DFT results

With MACE-MPA-0 (machine-learned potential), we obtain for Ga2AlAs3 in Cm an average volume per atom of 23.7 Å^3/atom.

With AM05, we obtain for copper aluminum ditelluride in P3m1 (-3% (0001) biaxial strain) an average volume per atom of 26.1 Å^3/atom.

With GFN1-xTB (tight binding), we obtain for a two-dimensional (2D) nanosheet of NbWS2Se2 a DOS near E_F (about ±0.2 eV) of 0.743 states/eV per atom.

With DFT (PBEsol), we obtain for Hf2CN in P4/mmm an average volume per atom of 11.8 Å^3/atom.

With r2SCAN+D4, we obtain for Bi5Sb3 in R3m (ε_[11-20] = +0.8%, uniaxial) an E(ε) − E(0) of 0.303 meV atom⁻¹ and an axial stress under uniaxial loading (tensile positive) of 0.448 GPa.

Calculations on VWMoSi6 in Fmm2 with DFT (PBEsol) yield an a of 4.490 Å, a unit-cell parameter b of 7.803 Å, a c lattice constant of 13.46 Å, a theoretical density of 7.035 g/cm^3 and an average distance from each atom to its closest neighbor of 2.568 Å.

With DFT (r2SCAN), we obtain for TaReB in Fmmm (remark: doubtful: it includes the strain energy of another functional's geometry) an enthalpy of formation of -0.42 eV atom⁻¹.

With DFT (PBEsol), we obtain for wurtzite beryllium selenide an average volume per atom of 16.9 Å^3/atom.

Experiment gives LuHg (Pm-3m) a volume of 23.46 Å³/atom (diffraction). With DFT (PBE), we obtain for CsCl-type LuHg in Pm-3m an average volume per atom of 24.5 Å^3/atom.

With DFT (PBE), we obtain for GdScFe4 in F-43m (at 12 GPa) (remark: not the ground state) a DOS near E_F (about ±0.2 eV) of 0.872 states/eV per atom, a spin polarization near the Fermi level of -13.96 % and a largest local magnetic moment (spin contribution) of 6.774 Bohr magnetons.

Calculations on NbMo in Pm-3m with vdW-DF-cx yield a DOS near E_F (about ±0.2 eV) of 0.585 states/eV per atom, a mean Fermi speed of 8.478 10⁵ m/s, an unscreened plasma energy averaged over polarisation directions of 8.429 eV and an orientationally averaged ρλ figure of merit of 6.280 10⁻¹⁶ Ω m².

Calculations on Ni5AuSn2 in Amm2 (-4.5% uniaxial strain along [010], other dimensions held) with DFT (PBEsol) yield an average distance from each atom to its closest neighbor of 2.545 Å, a minimum first-shell coordination distance d_min of Ni of 2.531 Å and a distance from Ni to its farthest first-shell neighbor of 2.724 Å.

With TPSS, we obtain for a two-dimensional (2D) nanosheet of ordered In0.5Ga0.5Te a calculated minimum direct band gap of 1.426 eV.

Calculations on TaVN2 in Imm2 (-4.5% uniaxial strain along [010], other dimensions held) with DFT (PBE) yield an E(ε) − E(0) of 57.10 meV atom⁻¹ and an axial stress under uniaxial loading (tensile positive) of -42.55 GPa.

With DFT (LDA), we obtain for TiTaNbC3 in P3m1 an average volume per atom of 10.4 Å^3/atom.

Calculations on SnSiNSb in P3m1 (at 4 gigapascals) with rev-vdW-DF2 yield an average volume per atom of 22.5 Å^3/atom.

With DFT (PBEsol), we obtain for Sr5Cd4Al in P4/mmm an a of 3.968 Å, a c lattice constant of 19.73 Å, a theoretical density of 4.890 g/cm^3 and an average distance from each atom to its closest neighbor of 3.421 Å.

Calculations on GeBiInSe4 in I-4m2 with optB88-vdW yield a DOS near E_F (about ±0.2 eV) of 0.209 states/eV per atom.

With GFN1-xTB (tight binding), we obtain for zirconium diselenide in P21/c a G_Hill of 26.25 GPa, an E_Hill of 66.10 GPa, a Hill-averaged Poisson ratio of 0.259, an isotropic aggregate V_P of 3.690 km/s and an aggregate shear-wave velocity V_S of 2.104 km/s.

Calculations on PtNi3Ge4 in P4/mmm with PET-OMat-S (machine-learned potential) yield an enthalpy of formation of -0.07 eV atom⁻¹.

With PBE+D3(BJ), we obtain for LaGaSe3 in Imma (remark: doubtful: it includes the strain energy of another functional's geometry) a structural energy difference relative to the R-3c form of 7.54 meV atom⁻¹.

Experiment gives Ge (Fd-3m) a Knoop hardness of 780 kgf/mm², or 7.65 GPa (diamond, 300 K), a longitudinal speed of sound of 5.41 km/s, a transverse speed of sound of 3.18 km/s (298 K, quasi-isotropic) and a Debye temperature of 360 K (3-layer polytype, calorimetric, fitted where Cm = half of 3R). With SevenNet-0 (machine-learned potential), we obtain for diamond-cubic Ge in Fd-3m a theoretical Vickers hardness (H_v, empirical model) of 1.736 GPa, an isotropic aggregate V_P of 3.396 km/s, an aggregate shear-wave velocity V_S of 1.505 km/s and a Debye temperature Θ_D from the average sound velocity of 175.9 K.

With r2SCAN+D3(BJ), we obtain for WMoSe2Te2 in P-6m2 an average volume per atom of 22.8 Å^3/atom.

As measured, unstrained SiC (phase not stated) has an electron mass of 0.6 m_e (mean value). With GFN1-xTB (tight binding), we obtain for 27R-silicon carbide (+3% (0001) biaxial strain) an electron effective mass of 0.61 mₑ.

Calculations on Ta2NbGe6 in C222 (+3% biaxial strain in the (010) plane) with DFT (PBEsol) yield a DOS near E_F (about ±0.2 eV) of 0.408 states/eV per atom, an E(ε) − E(0) of 32.10 meV atom⁻¹ and an avg. in-plane stress (+ = tension) of 10.45 GPa.

Calculations on Bi2LuAlO6 in R3 with DFT (r2SCAN) (remark: doubtful: it includes the strain energy of another functional's geometry) yield an enthalpy of formation of -2.30 eV atom⁻¹.

With r2SCAN+D3(BJ), we obtain for GaAl2As2P in Cm (ε_[100] = +3.6%, uniaxial) an average volume per atom of 22.2 Å^3/atom.

With DFT (PBEsol), we obtain for CsYSn2O6 in I-42m an enthalpy of formation of -2.05 eV atom⁻¹.

With mBJ, we obtain for HgZn3S2Se2 in Cm a calculated minimum direct band gap of 1.627 eV.

Calculations on ordered MnSe0.5Te0.5 in P3m1 with DFT (PBE) (remark: not the ground state) yield a mean Fermi speed of 1.480 10⁵ m/s and a largest local magnetic moment (spin contribution) of 4.313 Bohr magnetons.

Calculations on Mn2CoNi in Pmmm (+1.5% (100) biaxial strain) with DFT (PBEsol) yield a DOS near E_F (about ±0.4 eV) of 1.310 states/eV per atom, a spin polarization near the Fermi level of -16.44 % and a largest local magnetic moment (spin contribution) of 2.660 Bohr magnetons.

Calculations on Cr2Rh2O7 in Fd-3m with DFT (r2SCAN) yield a net spin moment of 0.36 Bohr magnetons per atom.